First-principles data

- Se<sub>2</sub>Si in No. 122: WC atomic volume 25.3 Å^3/atom [expt.: Se2Si (Ibam): volume 28.28 Å³/atom (diffraction)]
- InLu<sub>3</sub>S<sub>6</sub> in No. 146: r2SCAN density 5.910 g cm⁻³, ⟨d<sub>NN</sub>⟩ 2.615 Å, unit-cell parameter a 6.694 Å, lattice parameter c 18.08 Å, mean distance between the lutetium site and the 6 closest atoms 2.680 Å
- ordered CdS₀.₂₅Se₀.₂₅Te₀.₅ in No. 121: LDA formation enthalpy -0.43 eV per atom
- Br<sub>6</sub>CdSn<sub>2</sub> in No. 12: HSE06 calculated band gap E<sub>g</sub> 3.12 eV
- Al<sub>2</sub>Bi<sub>2</sub>GaInP<sub>2</sub> in No. 38: PET-OMat-S (machine-learned potential) polycrystalline shear modulus in the Voigt-Reuss-Hill approximation 24.17 GPa, modulus of elasticity (Hill average) 62.16 GPa, maximum zone-centre vibrational frequency of the computational cell 360.8 cm^-1, E<sub>mix</sub> (ref. InGa<sub>3</sub>P<sub>2</sub>Bi<sub>2</sub> and InAl<sub>3</sub>P<sub>2</sub>Bi<sub>2</sub>, both Amm2) 0.523 meV per atom, ν (Hill average) 0.286, longitudinal sound speed in the polycrystalline material 3.893 km s⁻¹
- Ta2W2MoN5 in P3m1, +1.6% uniaxial strain along [0001]: r2SCAN N(E) within ~0.2 eV of E<sub>F</sub> 0.424 states/eV per atom, energy difference ΔE with respect to the unstrained lattice 4.377 meV per atom, σ (uniaxial, tension positive) 8.533 GPa
- CdP<sub>2</sub>Sn chalcopyrite: HSE06 formation enthalpy -0.17 eV per atom [expt.: formation enthalpy -89.8 kJ/mol]
- Ga<sub>3</sub>Hf<sub>2</sub>Zr in No. 65: OFR2 formation enthalpy -0.47 eV per atom
- Rh3AuAl4 in P4/mmm: r2SCAN+SOC N(E) within ~0.2 eV of E<sub>F</sub> 0.244 states/eV per atom
- MgHg6Se5Te2 in R3m, -2.4% biaxial strain in the (0001) plane, other dimensions held: r2SCAN energy difference ΔE with respect to the unstrained lattice 12.45 meV per atom, avg. in-plane stress (+ = tension) -2.829 GPa
- Br<sub>2</sub>Cl<sub>4</sub>CsLiSn in No. 5: HSE06 formation enthalpy -1.45 eV per atom
- AuBrO<sub>2</sub>Sr<sub>2</sub> in No. 166: r2SCAN density 5.778 g cm⁻³, ⟨d<sub>NN</sub>⟩ 2.355 Å, unit-cell parameter a 4.072 Å, lattice parameter c 29.07 Å, mean distance between the gold site and the 2 closest atoms 2.007 Å